DFT results

NiMoTi2Si4 (Pm, #6); MACE-MPA-0 (machine-learned potential); formation energy: -0.48 eV per atom
Cs4GaNbCl12 (R-3m); DFT (PBEsol); formation energy: -1.67 eV per atom
Cs2Pb2Cl3Br3 (P4mm); DFT (PBEsol); formation energy: -1.46 eV per atom
GeZrO4 (R-3m, #166); DFT (PBE) (remark: doubtful: it includes the strain energy of another functional's geometry); formation energy: -2.13 eV per atom
TaTiC2 (P4/mmm); PET-OMat-S (machine-learned potential); formation energy: -0.82 eV per atom
PtCoFeTi (P4mm, #99); DFT (PBE); formation energy: -0.35 eV per atom
Al2Hf4CN (P-3m1, #164); SevenNet-l3i5 (machine-learned potential); formation energy: -0.92 eV per atom
NiCo4Ti9Ge8 (Immm, #71); DFT (PBE); formation energy: -0.56 eV per atom
TaOSe (Cmmm); DFT (PBEsol) (remark: doubtful: it includes the strain energy of another functional's geometry); formation energy: -1.53 eV per atom
Zn2Co2Er (P4/nmm, #129); DFT (PBE); formation energy: -0.11 eV per atom
CuSrOS (Cmcm, #63); r2SCAN+rVV10; formation energy: -1.60 eV per atom
breithauptite (NiSb) (P6_3/mmc, #194), started as P63/mmc; PET-OMat-S (machine-learned potential); formation energy: -0.26 eV per atom; vs observed: formation enthalpy -66 kJ/mol (298 K, thermochemical tables)